DFT results

InGa6P7 (R3m), +2% biaxial strain in the (0001) plane | GFN1-xTB (tight binding) | average volume per atom 23 Å³ per atom
NiPt2Au9 (C2/m), +3% biaxial strain in the (001) plane | PET-OMat-S (machine-learned potential) | average volume per atom 17 Å³ per atom
chalcopyrite CuBSe2 (I-42d), +1% biaxial strain in the (001) plane | PET-MAD-S 1.6 (machine-learned potential) | average volume per atom 17 Å³ per atom
monoclinic Si$_4$Ge$_3$C (Cm) | DFT (r2SCAN) | average volume per atom 18 Å³ per atom
KNa2POS3 (Cm), +3% biaxial strain in the (001) plane | MACE-MPA-0 (machine-learned potential) | average volume per atom 23 Å³ per atom
rock-salt cadmium(II) sulfide (Fm$\bar{3}$m), +0.5% strain applied along the [110] axis | DFT (r2SCAN) | average volume per atom 20 Å³ per atom; vs lab value: unstrained CdS (F-43m): volume = 24.81 Å³/atom (diffraction)
monoclinic KNaIn$_2$Br$_4$ (P2/m) | r2SCAN+SOC | average volume per atom 34 Å³ per atom
cubic Sn$_3$InO (Pm$\bar{3}$m), biaxially strained by -1% in the (001) plane | GAM | average volume per atom 24 Å³ per atom